First-principles data

According to hybrid DFT (HSE06), monoclinic NaBiTi2O6 in Pc, #7 has a calculated electronic band gap of 3.94 eV. In the lab, Bi0.5Na0.5TiO3 (rhombohedral perovskite, R3c) shows a band gap of 3.07 eV (powder, UV-vis absorption).
According to hybrid DFT (HSE06), monoclinic TlSbS2 in Cm, #8 has a calculated electronic band gap of 0.47 eV. When TlSbS2 (P-1) is measured, the band gap is 1.56 eV (300 K, indirect, reflectivity).